[PBEsol] K₂HSI in P2₁/m (remark: without LO-TO splitting): highest optical phonon frequency at Γ = 2548 cm-1
[r2SCAN] CsMgZn3As3 in Pmm2 (remark: without LO-TO splitting): highest optical phonon frequency at Γ = 312 cm-1
[MACE-MPA-0 (machine-learned potential)] Mg4Bi2O in I4/mmm (remark: without LO-TO splitting): highest optical phonon frequency at Γ = 385 cm-1
[HSE06] TiPtZn in Cmcm (remark: without LO-TO splitting): highest optical phonon frequency at Γ = 271 cm-1
[PET-MAD-S 1.6 (machine-learned potential)] In₂Ga₃Sb₅ in R3m (remark: without LO-TO splitting): highest optical phonon frequency at Γ = 214 cm-1
[rev-vdW-DF2] PtSSe in C2/m (remark: without LO-TO splitting): highest optical phonon frequency at Γ = 328 cm-1
[r2SCAN] Cu2SnS3 in Imm2, at 3 GPa (remark: without LO-TO splitting): highest optical phonon frequency at Γ = 367 cm-1
[SevenNet-0 (machine-learned potential)] HfPd₅Al in P4/mmm (remark: without LO-TO splitting): highest optical phonon frequency at Γ = 304 cm-1
[HSEsol+SOC] AgGa3 in P4/mmm (remark: without LO-TO splitting): highest optical phonon frequency at Γ = 168 cm-1
[PBEsol] Ac4N2S3 in C2/m (remark: without LO-TO splitting): highest optical phonon frequency at Γ = 526 cm-1
[SevenNet-l3i5+D3(BJ) (machine-learned potential)] IrSF in P3m1 (remark: without LO-TO splitting): highest optical phonon frequency at Γ = 429 cm-1
[HSE06] AuBiS₂ in R3̄m, -0.75% biaxial strain parallel to (0001) (remark: without LO-TO splitting): highest optical phonon frequency at Γ = 390 cm-1
[PBEsol] Fr₂KYCl₆ in Fm3̄m (remark: without LO-TO splitting): highest optical phonon frequency at Γ = 284 cm-1
[r2SCAN] Pb₂Be₄S₃Se₃ in P3m1, keeping the Hg₂Be₄S₃Se₃ lattice (remark: without LO-TO splitting): highest optical phonon frequency at Γ = 638 cm-1
[LDA] Mg2BrI3 in Pm, +3% uniaxial strain along [010] (remark: without LO-TO splitting): highest optical phonon frequency at Γ = 273 cm-1
[PET-OMat-S (machine-learned potential)] CsAlC₂O₆ in R3̄ (remark: without LO-TO splitting): highest optical phonon frequency at Γ = 1404 cm-1
[HSE12] eta-Ti₃N₂, at a pressure of 10 GPa (remark: without LO-TO splitting): highest optical phonon frequency at Γ = 616 cm-1
[PBEsol] TiAu4 in I4/m, +1.5% uniaxial strain along [100] (remark: without LO-TO splitting): highest optical phonon frequency at Γ = 209 cm-1
[PBEsol] LuTaGe₄ in Amm2 (remark: doubtful: it relaxed to a cell whose proportions differ from the given one's by over 8%; without LO-TO splitting): highest optical phonon frequency at Γ = 238 cm-1
[HSE06] HfSb2 in P4/nmm, +6.75% shear strain between [110] and [001] (remark: without LO-TO splitting): highest optical phonon frequency at Γ = 204 cm-1
[r2SCAN] InGeTe2 in R-3m, +1% uniaxial strain along [1-100], other dimensions held (remark: without LO-TO splitting): highest optical phonon frequency at Γ = 143 cm-1
[BLYP] Li₃PS₄ in P4̄3m (remark: without LO-TO splitting): highest optical phonon frequency at Γ = 482 cm-1
[r2SCAN] Ir₂CuPtAl₄ in C222 (remark: without LO-TO splitting): highest optical phonon frequency at Γ = 481 cm-1
[r2SCAN] Ag₃VTe₄ in P4̄3m (remark: without LO-TO splitting): highest optical phonon frequency at Γ = 259 cm-1
[GFN1-xTB (tight binding)] Si₃Ge in C2/m (remark: without LO-TO splitting): highest optical phonon frequency at Γ = 442 cm-1; vs measured: Si0.75Ge0.25 (diamond-type random alloy, Fd-3m): highest zone-centre phonon = 502 cm⁻¹ (film, 300 K, Raman scattering)
[PBEsol] CdMg₃S₂Te₂ in Pm, -0.75% biaxial strain parallel to (001) (remark: without LO-TO splitting): highest optical phonon frequency at Γ = 347 cm-1
[PET-OMat-S (machine-learned potential)] MgSc₄C₂S in P6̄m2 (remark: without LO-TO splitting): highest optical phonon frequency at Γ = 511 cm-1
[PBEsol] KNbO₃ in P4mm, [001] axis strained uniaxially by -1% (remark: without LO-TO splitting): highest optical phonon frequency at Γ = 570 cm-1; vs measured: unstrained KNbO3 (orthorhombic perovskite, Amm2): highest zone-centre phonon = 601 cm⁻¹ (ceramic, Raman)
[MACE-MPA-0 (machine-learned potential)] TiRhNi₂ in I4/mmm, keeping the TiRhCu₂ lattice (remark: without LO-TO splitting): highest optical phonon frequency at Γ = 182 cm-1
[PBEsol] Sr₂PdCu in R3m, -1% biaxial strain parallel to (112̄0) (remark: without LO-TO splitting): highest optical phonon frequency at Γ = 204 cm-1
[PET-OMat-S (machine-learned potential)] Zr₂RuSi₂ in Immm, [001] axis strained uniaxially by -1% (remark: without LO-TO splitting): highest optical phonon frequency at Γ = 419 cm-1
[PBEsol] Mg₅S₄Te in I4̄m2, +2% biaxial strain parallel to (001) (remark: without LO-TO splitting): highest optical phonon frequency at Γ = 364 cm-1